DFT results

1. YAgS2 (P212121): GGA-PBEsol (remark: without LO-TO splitting) maximum zone-center phonon frequency (no LO-TO splitting) 332 1/cm
2. Fe2CoMn2Ni (P4mm, no. 99), in the unit cell of Fe2CoPt2Ni: MACE-MPA-0 (machine-learned potential) (remark: without LO-TO splitting) maximum zone-center phonon frequency (no LO-TO splitting) 185 1/cm
3. BaSrFe2O6 (Fm-3m, no. 225): HSE12s (remark: without LO-TO splitting) maximum zone-center phonon frequency (no LO-TO splitting) 506 1/cm
4. iron(II,III) oxide (Fd-3m, no. 227), pressure: 5 GPa: GGA-PBEsol (remark: without LO-TO splitting) maximum zone-center phonon frequency (no LO-TO splitting) 644 1/cm [lab value: Fe3O4 (cubic spinel (above Verwey transition), Fd-3m) at ambient pressure: highest zone-centre phonon 670 cm⁻¹ (single crystal, 150 K, polarized Raman scattering)]
5. Ga4PAs2Sb (P-4m2, no. 115): GFN1-xTB (tight binding) (remark: without LO-TO splitting) maximum zone-center phonon frequency (no LO-TO splitting) 301 1/cm
6. CaMg2Ga2 (I4/mmm, no. 139): HSE (remark: without LO-TO splitting) maximum zone-center phonon frequency (no LO-TO splitting) 264 1/cm
7. Ca3Ag2Si (P4/mmm, no. 123): MACE-MPA-0 (machine-learned potential) (remark: without LO-TO splitting) maximum zone-center phonon frequency (no LO-TO splitting) 207 1/cm
8. AlBr2I (P-1, no. 2), pressure: 6 GPa: rVV10 (remark: without LO-TO splitting) maximum zone-center phonon frequency (no LO-TO splitting) 425 1/cm
9. Ga4TeS3 (P3m1), -0.75% biaxial strain in the (0001) plane: r²SCAN+D3(BJ) (remark: without LO-TO splitting) maximum zone-center phonon frequency (no LO-TO splitting) 346 1/cm
10. Hf4CN2 (I-4m2, no. 119): PET-MAD-S 1.6 (machine-learned potential) (remark: without LO-TO splitting) maximum zone-center phonon frequency (no LO-TO splitting) 568 1/cm
11. CsYLuF7 (Amm2, no. 38): r²SCAN (remark: without LO-TO splitting) maximum zone-center phonon frequency (no LO-TO splitting) 497 1/cm
12. Be2CdSSe2 (Cmc21), on the lattice of Be2ZnSSe2: HSE (remark: without LO-TO splitting) maximum zone-center phonon frequency (no LO-TO splitting) 595 1/cm
13. RbLiPdF6 (P312, no. 149): r²SCAN (remark: without LO-TO splitting) maximum zone-center phonon frequency (no LO-TO splitting) 608 1/cm
14. potassium lutetium sulfide (R-3m, no. 166), in the unit cell of KInS2: SOGGA (remark: without LO-TO splitting) maximum zone-center phonon frequency (no LO-TO splitting) 288 1/cm [lab value: unstrained KLuS2 (R-3m): highest zone-centre phonon 287 cm⁻¹ (single crystal, 300 K, Raman)]
15. MgYScHfO6 (R3), -1.2% biaxial strain in the (0001) plane: GGA-PBEsol (remark: without LO-TO splitting) maximum zone-center phonon frequency (no LO-TO splitting) 673 1/cm
16. Hf3FeRh2 (P4/mmm, no. 123): r²SCAN (remark: without LO-TO splitting) maximum zone-center phonon frequency (no LO-TO splitting) 201 1/cm